CuInTe2 (I-42d), -0.5% biaxial strain in the (110) plane / r2SCAN / calculated bandgap energy 0.4 eV; vs experimental value: unstrained CuInTe2 (I-42d): band gap = 1.0 eV
Pb2TiSe2S2 (Fmm2, #42) / PBEsol / V/N 29 Å^3/atom
Rb4Pd2Se3S (Cm, #8) / r²SCAN+D3(BJ) (remark: doubtful: it includes the strain energy of another functional's geometry) / formation energy -1.1 eV per atom
SrGaAlS4 (P4/nbm, #125) / PET-MAD-S 1.6 (machine-learned potential) / formation energy -1.6 eV per atom
Ba2SnO4 (Fddd, #70) / HSE06 (remark: without LO-TO splitting) / highest phonon wavenumber at q = 0 (without LO–TO splitting) 675 cm^-1
Fe5Ga (Cmmm, #65), -1.6% isotropic strain within the (001) plane / PBEsol / lowest optical-branch frequency at the BZ center (negative for an imaginary mode) 115.8 cm^-1
Ni2Ga2Al (P-3m1, #164), +1% isotropic strain within the (0001) plane / SOGGA / V/N 14 Å^3/atom
SrPtSi3 (I4mm, #107) / r2SCAN / electronic DOS in a window of about ±0.2 eV centered on the Fermi energy 0.292 states/eV per atom / direction-averaged Drude plasma frequency 4.790 eV / Drude ħω_p (ab-plane component) 5.082 eV / unscreened plasma frequency along c 4.146 eV / ρ0λ averaged over transport directions 16.67 10⁻¹⁶ Ω m² / (ρλ)_ab 15.43 10⁻¹⁶ Ω m²
La4Cu3Ge (Pmm2, #25) / HISS / electronic DOS in a window of about ±0.2 eV centered on the Fermi energy 0.842 states/eV per atom
Cs4Li4Te3S (I4mm) / r2SCAN / static dielectric constant 9
Sc3WRu4 (P4/mmm) / HSE06 / V/N 16 Å^3/atom
SrIrFeGe2 (I-4m2, #119) / r2SCAN / electronic DOS in a window of about ±0.4 eV centered on the Fermi energy 0.580 states/eV per atom / DOS spin polarization near EF -15.84 % / highest Γ-point phonon frequency of the simulation cell 241.6 cm^-1 / highest spin magnetic moment among all atomic sites 2.780 Bohr magnetons